DFT results

## CuP$_{2}$ (P2$_{1}$/c)
HSEsol results
unit-cell edge length a: 5.750 Å
b: 4.764 Å
c-axis lattice parameter: 7.462 Å
interaxial angle β: 112.61 deg
lab value: a = 5.8, b = 4.806, c = 7.526 Å (X-ray diffraction, on the paper's own axes)

## filled skutterudite CeOs$_{4}$P$_{12}$
OFR2 results
unit-cell edge length a: 8.077 Å
lab value: a = 8.063 Å (X-ray diffraction)

## TaCl5 (C2/m)
rVV10 results
unit-cell edge length a: 18.212 Å
b: 17.824 Å
c-axis lattice parameter: 5.783 Å
interaxial angle β: 90.49 deg

## A15 V$_{3}$Ir
LAK results
unit-cell edge length a: 4.802 Å
lab value: a = 4.788 Å (A15)

## FeGa$_{3}$ (P4$_{2}$/mnm)
revPBE results
unit-cell edge length a: 6.305 Å
c-axis lattice parameter: 6.620 Å
lab value: a = 6.263, c = 6.556 Å (tP16)

## Hf$_{2}$InC MAX phase (P6$_{3}$/mmc)
PBE results
unit-cell edge length a: 3.327 Å
c-axis lattice parameter: 14.881 Å
lab value: a = 3.31 Å (powder, X-ray diffraction)

## Rb$_{2}$AgVS$_{4}$ (Fddd)
revPBE+D3 results
unit-cell edge length a: 5.758 Å
b: 13.238 Å
c-axis lattice parameter: 22.830 Å
lab value: a = 5.82, b = 13.359, c = 23.184 Å (diffraction, on the paper's own axes)

## Ba$_{2}$GaSe$_{4}$ (P2$_{1}$/c)
r2SCAN+D4 results
unit-cell edge length a: 13.254 Å
b: 6.454 Å
c-axis lattice parameter: 20.716 Å
interaxial angle β: 104.36 deg
lab value: a = 13.239, b = 6.431, c = 20.643 Å (single crystal, single-crystal X-ray diffraction, on the paper's own axes)

## L12 Ni$_{3}$Al
rev-vdW-DF2 results
unit-cell edge length a: 3.546 Å
lab value: a = 3.57 Å (γ')

## phenakite-type Li$_{2}$BeF$_{4}$
LAK results
unit-cell edge length a: 13.225 Å
c-axis lattice parameter: 8.831 Å
lab value: a = 13.281, c = 8.888 Å (X-ray diffraction)

## Co$_{2}$Si (Pnma)
PBEsol results
unit-cell edge length a: 4.806 Å
b: 3.671 Å
c-axis lattice parameter: 6.975 Å
lab value: a = 4.906, b = 3.729, c = 7.09 Å (powder, Guinier X-ray diffraction, on the paper's own axes)

## Nb$_{5}$Ge$_{3}$ (I4/mcm)
MS2 results
unit-cell edge length a: 10.135 Å
c-axis lattice parameter: 5.106 Å
lab value: a = 10.14, c = 5.15 Å (W5Si3 type, phase composition given as NbGe0.54)

## half-Heusler HoNiSb
r2SCAN+D3 results
unit-cell edge length a: 6.252 Å
lab value: a = 6.262 Å (MgAgAs type (half-Heusler))

## Th3P4-type Nd$_{3}$Te$_{4}$
r2SCAN-L results
unit-cell edge length a: 9.559 Å
lab value: a = 9.43 Å (diffraction)

## Gd(NO$_{3}$)(OH)$_{2}$ (P2$_{1}$)
optB86b-vdW results
unit-cell edge length a: 6.300 Å
b: 3.721 Å
c-axis lattice parameter: 7.723 Å
interaxial angle β: 96.56 deg

## Sc$_{2}$Al (P6$_{3}$/mmc)
PBEsol results
unit-cell edge length a: 4.851 Å
c-axis lattice parameter: 6.088 Å
lab value: a = 4.888, c = 6.166 Å (Ni2In type, powder, X-ray diffraction)